LDA predicts that MoAs2 (C2/m) has a density of states within about 0.2 eV of the Fermi energy of 0.375 states/eV per atom. LDA predicts that AgGaTe2 (P3m1) has a density of states within about 0.2 eV of the Fermi energy of 0.680 states/eV per atom. PBEsol predicts that TaNb₂VC₄ (Pmmm, orthorhombic) has a density of states within about 0.2 eV of the Fermi energy of 0.410 states/eV per atom, a Voigt–Reuss–Hill shear modulus of 218.9 GPa, a modulus of elasticity (Hill average) of 535.1 GPa, a Poisson's ratio (Voigt–Reuss–Hill average) of 0.222, a longitudinal sound velocity vl (polycrystalline) of 8.162 km/s and a polycrystalline transverse sound velocity of 4.878 km/s. HSE06 predicts that TaTi₂Ge₃ (P2/m, monoclinic) has a density of states within about 0.2 eV of the Fermi energy of 0.573 states/eV per atom. LDA gives RhZr (Cmcm, orthorhombic) a density of states within about 0.2 eV of the Fermi energy of 0.743 states/eV per atom and an average Fermi velocity of 3.927 10⁵ m/s. N12 gives HfCuPd3Zn (R3m) (on the lattice of HfMn3CuZn) a density of states within about 0.2 eV of the Fermi energy of 0.465 states/eV per atom. LDA gives WNb (Cmmm, orthorhombic) (at 7.5 GPa) a density of states within about 0.2 eV of the Fermi energy of 0.580 states/eV per atom and an average Fermi velocity of 8.028 10⁵ m/s. r²SCAN gives Pb2ZrTaO6 (R3m) a density of states within about 0.2 eV of the Fermi energy of 0.433 states/eV per atom. PBEsol predicts that Ga4NP2Sb (P3m1) (-1% uniaxial strain along [1-100]) has a density of states within about 0.2 eV of the Fermi energy of 0.147 states/eV per atom, an energy difference ΔE with respect to the unstrained lattice of 0.400 meV per atom and a uniaxial stress (+ tensile, − compressive) of -0.767 GPa. r²SCAN predicts that Zr₂CuAs₃ (P-4m2, tetragonal) has a density of states within about 0.2 eV of the Fermi energy of 0.335 states/eV per atom. PBEsol predicts that B11 AuTi has a density of states within about 0.2 eV of the Fermi energy of 0.523 states/eV per atom and an average Fermi velocity of 4.240 10⁵ m/s. PBEsol predicts that NbZn (P4/mmm) has a density of states within about 0.2 eV of the Fermi energy of 0.475 states/eV per atom, an average Fermi velocity of 6.056 10⁵ m/s, a Voigt–Reuss–Hill shear modulus of 69.89 GPa, a modulus of elasticity (Hill average) of 183.1 GPa, a second-order elastic constant C11 of 252.0 GPa and a second-order elastic constant C12 of 112.5 GPa. LDA predicts that Ag₂LiGe (Fm-3m, cubic) has a density of states within about 0.2 eV of the Fermi energy of 0.236 states/eV per atom, an average Fermi velocity of 10.65 10⁵ m/s, a Voigt–Reuss–Hill shear modulus of 28.61 GPa, a modulus of elasticity (Hill average) of 77.76 GPa, a second-order elastic constant C11 of 103.8 GPa and a second-order elastic constant C12 of 86.09 GPa. PBEsol predicts that CmNi₂ (Fd-3m, cubic) has a density of states within about 0.2 eV of the Fermi energy of 0.482 states/eV per atom and a maximum atom-resolved spin moment of 6.437 μ_B. r²SCAN gives Ru2Ni (P-3m1) (+1.6% biaxial strain in the (0001) plane) a density of states within about 0.2 eV of the Fermi energy of 1.383 states/eV per atom, an average Fermi velocity of 3.673 10⁵ m/s, a free-carrier plasma energy averaged over all directions of 7.336 eV, an in-plane Drude plasma frequency of 7.916 eV, a c-axis Drude plasma frequency of 6.009 eV and a directionally averaged resistivity–mean free path product of 4.477 10⁻¹⁶ Ω m². MGGAC predicts that NbNi2Cu (P4/mmm) has a density of states within about 0.2 eV of the Fermi energy of 1.018 states/eV per atom and an average Fermi velocity of 2.811 10⁵ m/s. WC predicts that SnPbIn₂Rb₂ (P4mm, tetragonal) ([001]–[110] shear strain: +5.4%) (remark: doubtful) has a density of states within about 0.2 eV of the Fermi energy of 0.210 states/eV per atom. In experiments on unstrained FeGe (hexagonal, P6/mmm), the ordered moment is 1.67 μB (for Fe, 4.2 K). r²SCAN predicts that hexagonal FeGe (P6/mmm) (-3.6% uniaxial strain along [1-100]) has a density of states within about 0.2 eV of the Fermi energy of 0.540 states/eV per atom, a DOS spin polarization near EF of 1.10 %, a maximum atom-resolved spin moment of 2.369 μ_B, an energy difference ΔE with respect to the unstrained lattice of 13.66 meV per atom and a uniaxial stress (+ tensile, − compressive) of -8.217 GPa. HSE06 gives CoZr₅ (P4/mmm, tetragonal) a density of states within about 0.2 eV of the Fermi energy of 0.829 states/eV per atom, a Voigt–Reuss–Hill shear modulus of 42.53 GPa, a modulus of elasticity (Hill average) of 112.7 GPa, a second-order elastic constant C11 of 170.6 GPa, a second-order elastic constant C12 of 79.33 GPa and a second-order elastic constant C13 of 82.76 GPa. LAK predicts that AuAs (I4/mmm, tetragonal) (using the AuSb cell parameters) has a density of states within about 0.2 eV of the Fermi energy of 0.370 states/eV per atom and an average Fermi velocity of 9.373 10⁵ m/s. r²SCAN gives Au₂ScHgSi₂ (P-6m2, hexagonal) (+1.5% isotropic strain within the (0001) plane) a density of states within about 0.2 eV of the Fermi energy of 0.301 states/eV per atom and an average in-plane stress (tensile positive) of 2.688 GPa. r²SCAN predicts that GaAlAsBi (P3m1, trigonal) (using the GaAlAsSb cell parameters) has a density of states within about 0.2 eV of the Fermi energy of 0.057 states/eV per atom. As measured, MnAuSb (F-43m) has an ordered moment of 4.2 μB (for Mn). HSE06 gives MnAuSb (P4/nmm, tetragonal) (remark: not the ground state) a density of states within about 0.2 eV of the Fermi energy of 0.192 states/eV per atom, a DOS spin polarization near EF of -1.51 % and a maximum atom-resolved spin moment of 4.640 μ_B. HSE06 gives half-Heusler PtMgSb (F-43m, cubic) (-0.5% isotropic strain within the (110) plane) a density of states within about 0.2 eV of the Fermi energy of 0.345 states/eV per atom, an average Fermi velocity of 9.566 10⁵ m/s, an energy difference ΔE with respect to the unstrained lattice of 0.504 meV per atom and an average in-plane stress (tensile positive) of -0.876 GPa. PBEsol predicts that Nb₃HfN₄ (Pmmm, orthorhombic) has a density of states within about 0.2 eV of the Fermi energy of 0.443 states/eV per atom, a Voigt–Reuss–Hill shear modulus of 151.7 GPa, a modulus of elasticity (Hill average) of 393.4 GPa, a Poisson's ratio (Voigt–Reuss–Hill average) of 0.297, a longitudinal sound velocity vl (polycrystalline) of 7.258 km/s and a polycrystalline transverse sound velocity of 3.903 km/s. PBEsol predicts that CrZnSn2O6 (R3) has a density of states within about 0.2 eV of the Fermi energy of 0.265 states/eV per atom, a Voigt–Reuss–Hill shear modulus of 58.59 GPa, a modulus of elasticity (Hill average) of 154.2 GPa, a second-order elastic constant C11 of 268.3 GPa, a second-order elastic constant C12 of 140.9 GPa and a second-order elastic constant C13 of 91.90 GPa. r²SCAN gives Cu₄YLa (F-43m, cubic) a density of states within about 0.2 eV of the Fermi energy of 0.946 states/eV per atom, a free-carrier plasma energy averaged over all directions of 4.083 eV and a directionally averaged resistivity–mean free path product of 9.994 10⁻¹⁶ Ω m². HSE06 gives CuIr₂Ta (P4/mmm, tetragonal) a density of states within about 0.2 eV of the Fermi energy of 0.137 states/eV per atom. r²SCAN gives Cu₂V (Cmcm, orthorhombic) a density of states within about 0.2 eV of the Fermi energy of 0.683 states/eV per atom. optB86b-vdW+SOC gives W2AlSb3 (P-4m2) a density of states within about 0.2 eV of the Fermi energy of 0.814 states/eV per atom. MS2 predicts that HfGe (P6₃/mmc, hexagonal) (NiAs-type before relaxation) has a density of states within about 0.2 eV of the Fermi energy of 0.367 states/eV per atom, an average Fermi velocity of 4.475 10⁵ m/s and an energy difference ΔE with respect to the Fm-3m phase of 120.2 meV per atom. LDA predicts that delta-Sb₂Te has a density of states within about 0.2 eV of the Fermi energy of 0.065 states/eV per atom.